First-principles data

Compound & Symmetry & System & Method & Remark & Result & expt. \\
\hline
PdAu2In4 & R-3m & - & r²SCAN & - & E_f -0.3 eV/atom & - \\
Y₄La & R-3m & - & PET-OMat-S (machine-learned potential) & without LO-TO splitting & ω_max(Γ) 128 1/cm & - \\
GaInSc₃N₅ & Imm2 & ε_biax = -4.5% in the (001) plane, all other strains zero & r²SCAN & - & CBM effective mass 0.34 m_e & - \\
Ruddlesden-Popper distrontium stannate & I4/mmm & - & HSE06+BSE & - & BSE refractive index at 589 nm 2.022 & - \\
Ni₉Fe₂As & P4/mmm & external pressure of 2.5 GPa & PBEsol & - & net magnetization 0.8 μ_B/atom & - \\
RbNaAg2Se2 & C2/m & - & HISS+SOC & - & average volume per atom 36 Å³/atom & - \\
moissanite-6H (carborundum) & - & P63mc configuration 1 prior to optimization & MS-B86bl & - & E_f -0.3 eV/atom & formation enthalpy = -65.2 kJ/mol (6H, 298 K) \\
CdCaOS & P6₃mc & under uniaxial strain of +1% in the [0001] direction & PBEsol & - & CBM effective mass 0.25 m_e & - \\
Sn₂In₃Cu₄Sb & P3m1 & - & SevenNet-l3i5 (machine-learned potential) & - & E_f 0.0 eV/atom & - \\
W₇Ta & Cmmm & - & HSE06 & - & wavenumber of the lowest-lying optical phonon at the Brillouin zone centre (negative if imaginary) 149.2 1/cm & - \\
GdBaGe₂ & Cmcm & - & PET-OMat-S (machine-learned potential) & - & G_VRH 28.01 GPa; isotropic Young's modulus in the Voigt–Reuss–Hill (VRH) scheme 68.17 GPa; Poisson's ratio from the Hill-averaged bulk and shear moduli 0.217; polycrystalline longitudinal elastic wave velocity v_l 3.503 km/s; v_t (polycrystal) 2.106 km/s; θ_D from the mean sound velocity 225.9 K & - \\
MgCdSSe & R3m & - & PBEsol & - & average volume per atom 25 Å³/atom & - \\
SnBrI & Pnma & (001) plane strained biaxially by +1% & GW (G0W0@HSE06) & - & calculated band gap 3.6 eV & - \\
wurtzite BeO & P63mc & - & MACE-MPA-0 (machine-learned potential) & - & average volume per atom 7 Å³/atom & volume = 6.90 Å³/atom (diffraction) \\
HgPb₂Te₂Cl₂ & C2/m & - & r²SCAN & doubtful & hole conductivity effective mass (directional harmonic mean) 0.641 m_e & - \\
PbHgSe2 & P3m1 & - & PET-MAD-S 1.6 (machine-learned potential) & - & bulk modulus K 38 GPa & - \\